| compound | symmetry | method | mean atomic volume [Å³/atom] | measured |
|---|---|---|---|---|
| Ti5Os7Sb3 | R3m | DFT (r2SCAN) | 16 | - |
| orthorhombic GaSc₂O₄ | Immm | DFT (r2SCAN) | 12 | - |
| rhombohedral ordered Ag₃AuTe₁.₅S₀.₅ | R32 | r2SCAN+rVV10 | 22 | - |
| orthorhombic AuPtLaCaAs₂ | Pmma | DFT (r2SCAN) | 23 | - |
| orthorhombic TaY₂O₅ | Immm | DFT (r2SCAN) | 14 | - |
| orthorhombic NiZn₃Te₅ | Cmc2₁ | r2SCAN+rVV10 | 26 | - |
| orthorhombic Au₅Ti₂As₂ | Pmc2₁ | r2SCAN+rVV10 | 18 | - |
| Ga2TiS5 | P21/m | r2SCAN+rVV10 | 21 | - |
| orthorhombic Al₂KSbO₆ | Pna2₁ | DFT (r2SCAN) | 13 | - |
| Cs3AgI2 | Cmcm | DFT (r2SCAN) | 55 | - |
| trigonal GaZnMn₆Nb₂Zr₂ | P3̄m1 | DFT (r2SCAN) | 16 | - |
| Co3WN5 | P3m1 | DFT (r2SCAN) | 10 | - |
| monoclinic InAuMgSe₂ | P2₁/m | r2SCAN+rVV10 | 23 | - |
| triclinic ScAs₃Se₆ | P1̄ | r2SCAN+rVV10 | 25 | - |
| BaFe2O3 | I41/amd | hybrid DFT (HSE06) | 16 | - |
| tetragonal WZn₂O₅ | I4₁/amd | DFT (r2SCAN) | 13 | - |
| triclinic GaLaTe₃ | P1̄ | r2SCAN+rVV10 | 32 | - |
| monoclinic SnPdNi₂O₅ | P2₁ | r2SCAN+U+rVV10 | 11 | - |
| orthorhombic CoNb | Pnma | DFT (r2SCAN) | 14 | - |
| BaCaPd2O5 | P21 | DFT (r2SCAN) | 15 | - |
| monoclinic Sn₂Ga₂O₃ | P2/m | r2SCAN+rVV10 | 16 | - |
| orthorhombic Ti₄Si | Fmmm | DFT (r2SCAN) | 16 | - |
| hexagonal Al₂Co | P6̄2m | DFT (r2SCAN) | 13 | - |
| hexagonal PdNiGe | P6̄2m | DFT (r2SCAN) | 13 | - |
| rhombohedral Ti₃GaN₄ | R3̄m | DFT (r2SCAN) | 10 | - |
| Cu3AlO6 | Pmma | DFT (r2SCAN) | 10 | - |
| orthorhombic BiAl₅P₄ | Pmm2 | r2SCAN+rVV10 | 21 | - |
| tetragonal AlFeSi | P4mm | DFT (r2SCAN) | 14 | - |
| orthorhombic BeFeMo | Imma | DFT (r2SCAN) | 12 | - |
| 3C-SiC | F-43m | r2SCAN+rVV10 | 10 | volume = 10.35 Å³/atom (diffraction) |
| tetragonal CoMnGe₄ | I4/m | DFT (r2SCAN) | 15 | - |
| monoclinic NiSc₂O₅ | C2/c | r2SCAN+U | 11 | - |